GGA-PBEsol gives SnGeSi2O8 in Imm2 (uniaxially strained by +1.5% along [010]) a theoretical min. direct gap of 2.498 eV. RPBE predicts that AlAsNP in P3m1 (using the AlSbNP cell parameters) has a theoretical electronic band gap of 0.89 eV. PET-MAD-S 1.6 (machine-learned potential) predicts that AlIn3N3As in R3m has a cell volume per atom of 16.8 Å3/atom. PET-MAD-S 1.6 (machine-learned potential) predicts that Zn2GeSiN4 in P21 (+1% biaxial strain in the (001) plane, other dimensions held) has a strain-induced change in total energy of 3.037 meV atom⁻¹ and a half-trace of the in-plane stress tensor (compression negative) of 4.419 GPa. r²SCAN gives PbSi5C5Sn in P3m1 an electronic DOS in a window of about ±0.4 eV centered on the Fermi energy of 0.118 states/eV per atom. r²SCAN gives Mn2FePtNi4 in Pmm2 (-1.5% biaxial strain in the (010) plane) an electronic DOS in a window of about ±0.2 eV centered on the Fermi energy of 0.587 states/eV per atom, a near-EF spin polarization of -36.26 % and a maximum local spin moment of 3.607 μ_B. HSE gives Zn2AsI in R3m a theoretical electronic band gap of 1.18 eV. GGA-PBEsol predicts that Sn2CuBi2Pd3 in Pmm2 has a cell volume per atom of 20.7 Å3/atom. GGA-PBEsol predicts that VW2MoSi8 in Cmmm has a density of 7.770 g/cm^3, a mean nearest-neighbour (NN) spacing of 2.576 Å, a length of lattice vector a of 4.501 Å, a lattice parameter b of 7.810 Å, a lattice parameter c of 8.990 Å and an average nearest-neighbor distance at the 10-coordinate V site of 2.583 Å. GGA-PBE gives rutile SnO2 (+1.2% biaxial strain parallel to (110)) a cell volume per atom of 13.1 Å3/atom. As measured, unstrained SnO2 (P42/mnm) has a volume of 11.91 Å³/atom (diffraction). GGA-PBE gives In2SbAs in P-4m2 a cell volume per atom of 33.5 Å3/atom. rev-vdW-DF2 gives Al2Sc3YN6 in Cm a formation energy from the elements of -1.75 eV atom⁻¹.